Calculations on Na2Ga2GeS6 (Fdd2, orthorhombic) with vdW-DF3-opt2 yield a volume of 23.4 Å³ per atom. Experiment gives Na2Ga2GeS6 (Fdd2) a volume of 23.31 Å³/atom (293 K, diffraction).